With PET-OMat-S (machine-learned potential), we obtain for Ag2CaCd2 in I4/mmm, #139 an atomic volume of 24.1 Å³/atom.
With r2SCAN meta-GGA, we obtain for CsCl-type AlPd an atomic volume of 14.2 Å³/atom.
With PET-MAD-S 1.6+D3(BJ) (machine-learned potential), we obtain for Br5CsMgRb2 in Immm, #71 an atomic volume of 36.3 Å³/atom.
Calculations on ordered PbSe0.25Te0.75 in P4/mmm, #123 with SevenNet-0 (machine-learned potential) yield an atomic volume of 34.1 Å³/atom.
Calculations on beta-Sn in I41/amd (-3.6% uniaxial strain along [100]) with optB86b-vdW yield an atomic volume of 27.6 Å³/atom. In the lab, unstrained Sn (I41/amd) shows a volume of 27.06 Å³/atom (298 K, diffraction).
With DFT-LDA, we obtain for AsF5ORb2 in I4mm, #107 an atomic volume of 16.0 Å³/atom.
With GGA-PBEsol, we obtain for Mg2Zn3S3Te2 in R3m an atomic volume of 24.0 Å³/atom.
With DFT-LDA, we obtain for B4TiY in Pmmm, #47 an atomic volume of 9.9 Å³/atom.
With PET-OMat-S (machine-learned potential), we obtain for Ag2BaTe2 in P-3m1, #164 an atomic volume of 32.0 Å³/atom.
With r2SCAN+D3(BJ)-ATM+SOC, we obtain for Zr3Mo in Imma an atomic volume of 20.6 Å³/atom.
Calculations on O4ScV in P2/c, #13 with DFT-LDA yield an atomic volume of 9.7 Å³/atom. In experiments on O4ScV (I41/amd), the volume is 11.79 Å³/atom (296 K, diffraction).
Calculations on NbO2 in R3m, #160 with r2SCAN+D3(BJ) yield an atomic volume of 12.3 Å³/atom. Measurements on NbO2 (I41/a) find a volume of 11.71 Å³/atom (diffraction).
With SOGGA, we obtain for KO2Tl in R3m, #160 an atomic volume of 15.7 Å³/atom.
With HSE03, we obtain for AgAuBaF6 in C2, #5 an atomic volume of 18.6 Å³/atom.
Calculations on HfY4Zn6Zr in C2/m, #12 with SevenNet-l3i5 (machine-learned potential) yield an atomic volume of 21.3 Å³/atom.
With PET-OMat-S (machine-learned potential), we obtain for Bi2O2Se in I4/mmm, #139 an atomic volume of 19.1 Å³/atom. As measured, it has a volume of 18.49 Å³/atom (diffraction).